Computed values

| crystal | space group | system | functional | remark | result | measured |
|---|---|---|---|---|---|---|
| AuCuSb4Y2 | P-4m2 | Au(Sb)⁰ (site 3 of 3), supercell of 32 atoms | DFT (PBEsol) | - | mean outward shift of the defect site's first shell of neighbours -0.178 Å; largest shift of a host atom 0.198 Å | - |
| ordered LaPd2As0.5P1.5 | Amm2 | - | DFT (r2SCAN) | - | formation energy -1.1 eV per atom | - |
| In2SeS | P3m1 | - | PBE+D3(BJ) | - | lattice constant a 3.958 Å; lattice constant c 16.35 Å | - |
| CoNiAl2 | P4/mmm | - | DFT (PBEsol) | doubtful | magnetic moment 0.1 μB per atom | - |
| AlGa3In2N6 | Cm | Sn(In) (site 2 of 2), 1 out of 6 | BLYP | doubtful: it includes the strain energy of another functional's geometry | substitution energy 1.3 eV | - |
| 6H-SZn | - | - | SevenNet-0 (machine-learned potential) | - | volume 20 Å³ per atom | SZn (10-layer polytype, P63mc): volume = 19.76 Å³/atom (diffraction) |
| MoRu | P-6m2 | - | DFT (r2SCAN) | - | density of states within about 0.2 eV of the Fermi level 0.843 states/eV per atom; mean Fermi velocity 5.299 10⁵ m/s | - |
| GeSiW (0001) surface | P3212 | t_film = 11.1 Å | DFT-LDA | - | work function 4.6 eV | - |
| ordered ZnS0.5Se0.25Te0.25 (010) surface | Cm | t_film = 6.1 Å | HSE06@PBE | - | ionization energy 6.4 eV | - |
| rock-salt BaS | Fm-3m | (110) surface, 20.2 Å film | DFT (PBEsol) | - | ionization energy 3.8 eV | BaS (cubic, Fm-3m): ionisation energy = 4.9 eV (298 K, photoelectric threshold) |
| AlO3Sc | Imma | - | optB86b-vdW | - | hole mass (harmonic mean over directions) 1.295 m_e | - |
| ordered K0.25Rb0.75Bi2 | P-4m2 | - | PET-MAD-S 1.6 (machine-learned potential) | - | volume 37 Å³ per atom | - |
| O3Sn2Zn | P21/m | sheet, layer count 1 | SevenNet-0+D3(BJ) (machine-learned potential) | - | formation energy -1.2 eV per atom | - |
| ordered InGa0.5Al0.5S3 | Cm | - | DFT (PBEsol) | - | volume 22 Å³ per atom | - |
| CaClF (11-20) surface | P63/mmc | t_film = 5.9 Å | DFT (PBE) | - | ionization energy 6.7 eV | - |
| Hg6O7Si2 | - | sheet | DFT (PBEsol) | - | ionization energy 5.7 eV | - |
| rock salt ILi (110) surface | - | t_film = 6.4 Å | DFT (r2SCAN) | - | calculated band gap 3.8 eV | bulk ILi (Fm-3m): band gap = 5.9 eV |
| HfS2TaTe2 | P2/m | sheet, layer count 1 | DFT (PBE) | - | calculated band gap 0.0 eV | - |
| ordered Al0.5Ga0.5Te0.5Se0.5 | - | sheet | DFT (r2SCAN) | doubtful: it includes the strain energy of another functional's geometry | energy of mixing from Al2TeSe and Ga2TeSe as such sheets -15.18 meV/atom | - |
| CrFeSi2 (001) surface | P21 | t_film = 13.5 Å | DFT (PBE) | - | work function 4.4 eV | - |
| HfNbO8TiV | Cm | - | DFT (r2SCAN) | - | magnetic moment 0.2 μB per atom | - |
| WAl12 | Im-3 | neutral Al interstitial, 26-atom cell, Al-rich | DFT (PBEsol) | - | formation energy 2.2 eV | - |
| C6Ge5Si | P31m | N(C) (site 2 of 3), 1 out of 18 | AM05 | doubtful: it includes the strain energy of another functional's geometry | substitution energy 0.6 eV | - |
| TaWS2Se2 | Pm | sheet, 2 layers | DFT (PBE) | doubtful | work function 5.5 eV | - |
| In2NP | P3m1 | - | WC | - | density of states within about 0.2 eV of the Fermi level 0.123 states/eV per atom | - |
| BiSbTe3 | - | Bi(Sb)⁰ in a sheet, vs. pure elements, 20 atoms/cell | DFT-LDA | doubtful: it includes the strain energy of another functional's geometry | formation energy -0.3 eV | - |
| O6PbSr2Ti | I4/m | - | DFT (r2SCAN) | - | calculated band gap 2.2 eV | - |
| NbSi2C3 | P3m1 | neutral C-on-Si antisite (site 1 of 2), 24-atom cell, from the pure elements | PET-OMAD-S (machine-learned potential) | - | formation energy 3.8 eV | - |
| Mg3SSe2 (11-20) surface | P3m1 | t_film = 4.1 Å | DFT-LDA | - | ionization energy 6.3 eV | - |
| Cu5Lu | I-4m2 | -2% biaxial strain in the (001) plane | DFT (PBEsol) | - | density of states within about 0.4 eV of the Fermi level 0.463 states/eV per atom | - |
| ordered Hf0.5Zr0.5O2 (100) surface | P21 | t_film = 15.3 Å | DFT (PBE) | - | surface energy 1.5 J/m² | - |
| Co | Fm-3m | (001) surface, 8.7 Å film | DFT (PBEsol) | - | surface energy 3.0 J/m² | Co (Fm-3m): mean surface energy = 2.282 J/m² (high temperature, near melting point) |